Computed values

Crystal & Symmetry & Method & Result & lab value \\
\hline
Li2BaSi2 & I4/mmm & DFT (r2SCAN) & net magnetization 0.0 μ_B/atom & - \\
Hf5Sn2Te3Se9 & Pm & r2SCAN+rVV10 & mean atomic volume 28 Å³/atom & - \\
cubic Lu2Pt6B & Fm-3m & DFT (r2SCAN) & density ρ 17.78 g/cc; cohesive energy per atom 6.50 eV atom⁻¹; electronic density of states at the Fermi level N(EF) 0.84 per eV per atom & - \\
monoclinic Sr3Fe3O8 & Cm & r2SCAN+U+rVV10 & formation enthalpy -2.4 eV atom⁻¹ & - \\
FrTaCl6 & C2/c & rev-vdW-DF2 & hydrolysis energy (forming HCl) -0.11 eV per H₂O & - \\
tetragonal InOs2O6 & P42/mnm & DFT (r2SCAN) & mean atomic volume 11 Å³/atom & - \\
tetragonal Ba3SiS5 & I4/mcm & DFT (PBE) & net magnetization 0.0 μ_B/atom & - \\
monoclinic La2NiRhO6 & P21/c & r2SCAN+U & mean atomic volume 12 Å³/atom & - \\
cubic Cs2TlAgF6 & Fm-3m & DFT (r2SCAN) & net magnetization 0.0 μ_B/atom & - \\
monoclinic Mg3WN4 & P2/c & DFT (r2SCAN) & formation enthalpy -1.0 eV atom⁻¹ & - \\
rhombohedral Sc2Ni2GeTe & R3m & DFT (r2SCAN) & formation enthalpy -0.9 eV atom⁻¹ & - \\
orthorhombic Na2PdSe2 & Cmc21 & G0W0 with spin-orbit coupling & calculated band-gap energy 1.7 eV & - \\
CoAlCr2O6 & R3 & r2SCAN+U & formation enthalpy -2.3 eV atom⁻¹ & - \\
trigonal Nb3SBr7 & P3m1 & DD-r2SCANH with spin-orbit coupling & calculated band-gap energy 1.9 eV & - \\
monoclinic Nd3Re2B10 & P2/m & DFT (PBE) & formation enthalpy -0.4 eV atom⁻¹ & - \\
rhombohedral Rh4Pt2BeAl6 & R-3m & DFT (r2SCAN) & density ρ 8.98 g/cc; energy above the convex hull of competing phases 18 meV per atom; cohesive energy per atom 5.57 eV atom⁻¹; electronic density of states at the Fermi level N(EF) 0.12 per eV per atom & - \\
KC5F3 & P-3 & r2SCAN+rVV10 & bulk modulus K 76 GPa & - \\
LiYSiSe4 & P21 & DFT (r2SCAN) & formation enthalpy -1.3 eV atom⁻¹ & - \\
beta-MgMoO4 & C2/m & r2SCAN+rVV10 & mean atomic volume 13 Å³/atom & volume = 13.23 Å³/atom (293 K, diffraction) \\
orthorhombic K3TaTe4 & Cmc21 & DFT (PBE) & formation enthalpy -0.8 eV atom⁻¹ & - \\
trigonal Li2RuTe2 & P-3m1 & r2SCAN+rVV10 & density ρ 6.15 g/cc; cohesive energy per atom 3.48 eV atom⁻¹ & - \\
K4MnPd3F12 & P-1 & hybrid DFT (HSE06) & net magnetization 0.1 μ_B/atom & - \\
hexagonal YPtAs & P63/mmc & DFT (PBE) & mean atomic volume 20 Å³/atom & - \\
Ta2WC3 & P63/mmc & DFT (r2SCAN) & formation enthalpy -0.4 eV atom⁻¹ & - \\
orthorhombic WOsSi & Cmcm & DFT (r2SCAN) & formation enthalpy 0.0 eV atom⁻¹ & - \\
orthorhombic LiInSn2 & P212121 & hybrid DFT (HSE06) & calculated smallest direct band-gap energy Eg,dir 0.95 eV & - \\
hexagonal ErPdSb & P63mc & r2SCAN+rVV10 & energy liberated on incorporation of N2 2.86 eV per molecule & - \\
monoclinic RuPS & P21/c & an optimally tuned hybrid with spin-orbit coupling & calculated band-gap energy 1.7 eV & - \\
trigonal barium aluminosilicate & P-3 & DFT (r2SCAN) & net magnetization 0.0 μ_B/atom & - \\
monoclinic TlAgS & C2/m & optB86b-vdW & density ρ 7.57 g/cc; energy above the convex hull of competing phases 28 meV per atom & - \\
orthorhombic CsKSr2Cl6 & Pmc21 & r2SCAN+rVV10 & density ρ 2.84 g/cc; energy above the convex hull of competing phases 39 meV per atom; cohesive energy per atom 4.01 eV atom⁻¹ & - \\
monoclinic Li2Fe5S8 & P2 & DFT (r2SCAN) & maximum local magnetic moment 3.30 Bohr magnetons; magnetic polarization J 0.00 T & - \\